Calculated properties

DFT (PBEsol) run on SnSSe (space group P1) finished: calculated bandgap energy = 1.30 eV [measured: SnSSe (alloy, P-3m1): band gap = 1.59 eV (nanostructure, diffuse reflectance)]
HSE06@PBE run on SiO2 (silica), (10-10)-oriented slab, around 7 angstroms thick, outermost oxygen swapped out for sulfur finished: calculated bandgap energy = 2.63 eV
DFT (PBE) run on ZnBi2O6 (space group P42/mnm), (001) surface, 14.9 Å film finished: calculated bandgap energy = 0.00 eV [measured: bulk ZnBi2O6 (P42/mnm): optical gap = 1.53 eV (diffuse reflectance)]
DFT (LDA) run on Pt3W (space group I4/mmm, no. 139) finished: calculated bandgap energy = 0.00 eV
HSE06@PBE run on GeSiO4 (space group P2_1, no. 4) finished: calculated bandgap energy = 5.89 eV
PBE0@PBE run on ferroelectric lithium tantalate finished: calculated bandgap energy = 6.33 eV [measured: band gap = 4.8 eV (powder, UV-vis diffuse reflectance)]
HSE06@PBE run on Pt2SnS6 (space group C2/m, no. 12) finished: calculated bandgap energy = 1.82 eV
DFT (PBE) run on ZnSiAsSb(11-20) surface (space group R3m, no. 160), film 4.1 angstroms in thickness finished: calculated bandgap energy = 0.91 eV
DFT (r2SCAN) run on SnNi2Sc2(100) surface (space group P4/mbm, no. 127), film 10.5 angstroms in thickness finished: calculated bandgap energy = 0.00 eV
HSE06+D3(BJ)-ATM run on cuprite-type silver oxide(111) surface, film 8.0 angstroms in thickness finished: calculated bandgap energy = 1.59 eV [measured: bulk Ag2O (Pn-3m): band gap = 1.2 eV (approximate value)]
DFT (r2SCAN) run on BaSb2O6 (barium antimonate) (space group P-31m, no. 162), (11-20)-oriented surface, film 5.4 angstroms in thickness finished: calculated bandgap energy = 3.27 eV
PBEsol+D3(BJ) run on InGaAsSb (space group R3m), (11-20) surface, 8.8 Å film finished: calculated bandgap energy = 0.76 eV
DFT (r2SCAN) run on InSc5N6(100) surface (space group C2/m, no. 12), film 14.3 angstroms in thickness finished: calculated bandgap energy = 0.56 eV
hybrid DFT (HSE06) run on BiScSb2Te6 (space group Cm, no. 8), two-dimensional (2D) nanosheet, 2-layer stack finished: calculated bandgap energy = 0.76 eV
hybrid DFT (HSE06) run on Al2Bi2Cu2S3Cl8 (space group P6_3/m, no. 176), two-dimensional (2D) nanosheet, thickness 1 layer finished: calculated bandgap energy = 2.33 eV
DFT (PBE) run on CdHgTe2, (11-20) film, about 9 Å thick ({110} on the underlying cubic axes), with S for the outermost Te finished: calculated bandgap energy = 0.59 eV